When Ag2 Be1 O2 [Ibam, #72] is calculated with DFT (r2SCAN), the calculated band gap is 1.46 eV.

We ran DFT (r2SCAN) on Be1 Cu2 Ge1 Se4 [I-42m, #121] and found that its calculated band gap is 0.00 eV.

We ran r2SCAN+rVV10 on Au3 Te4 Tl4 [P2/m, #10] and found that its calculated band gap is 0.00 eV.

When Cs3 Li3 Se2 Te1 [Pmmn, #59] is calculated with HSEsol, the calculated band gap is 3.12 eV.

When Ag2 Au1 Cs1 Te2 [P-1, #2] is calculated with hybrid DFT (HSE06), the calculated band gap is 1.43 eV.

We ran hybrid DFT (HSE06) on cubic perovskite TlMnF3 and found that its calculated band gap is 4.46 eV.

We ran hybrid DFT (HSE06) on As2 Ga2 Na2 O1 [R3m, #160] and found that its calculated band gap is 1.53 eV.

We ran hybrid DFT (HSE06) on C2 Cu1 Na1 O4 [P-1, #2] and found that its calculated band gap is 3.65 eV.

We ran optB86b-vdW on I2 Te1 Th2 [R-3m, #166] and found that its calculated band gap is 0.00 eV.

When Ni3 S2 Sb2 [R-3m, #166] is calculated with hybrid DFT (HSE06), the calculated band gap is 0.00 eV.

We ran hybrid DFT (HSE06) on Cd2P2Se6 [P-31c] and found that its calculated band gap is 2.11 eV. Measurements on Cd2P2Se6 (R-3) find a band gap of 2.29 eV.

When Cl1 O4 Rb1 [I4_1/amd, #141] is calculated with hybrid DFT (HSE06), the calculated band gap is 7.64 eV.

When O1 Ti2 [I4_1/amd, #141] is calculated with DFT (r2SCAN), the calculated band gap is 0.00 eV.

We ran hybrid DFT (HSE06) on Cd3SnAs2Te2 [Pmc21] and found that its calculated band gap is 0.48 eV.

When I5 K1 La2 [I4/mcm, #140] is calculated with hybrid DFT (HSE06), the calculated band gap is 0.79 eV.

When Ba1 Mn1 O2 [P2_1/c, #14] is calculated with r2SCAN+U, the calculated band gap is 2.33 eV.

When Ba1 S4 Sr3 [Pm-3m, #221] is calculated with r2SCANh, the calculated band gap is 3.34 eV.

We ran r2SCAN0 on Al1 K1 O8 Si3 [Cm, #8] and found that its calculated band gap is 9.51 eV.

When F15 Ni2 Pd3 Rb5 [R-3m, #166] is calculated with r2SCAN+U, the calculated band gap is 2.12 eV.

When Ag2 Au1 Cl6 Li1 [P-1, #2] is calculated with hybrid DFT (HSE06), the calculated band gap is 1.79 eV.

We ran hybrid DFT (HSE06) on alpha-GeSe [Pnma, #62] and found that its calculated band gap is 0.34 eV. In the lab, it shows a band gap of 1.16 eV (orthorhombic).

When Ho1 K1 O2 [R-3m, #166] is calculated with DFT (r2SCAN) (remark: 4f levels left out), the calculated band gap is 4.56 eV.

When Na2 O2 Zn1 [P2_1/c, #14] is calculated with hybrid DFT (HSE06), the calculated band gap is 2.88 eV.

When Al1 Rb1 Si1 [P6_3/mmc, #194] is calculated with r2SCAN+rVV10, the calculated band gap is 0.45 eV.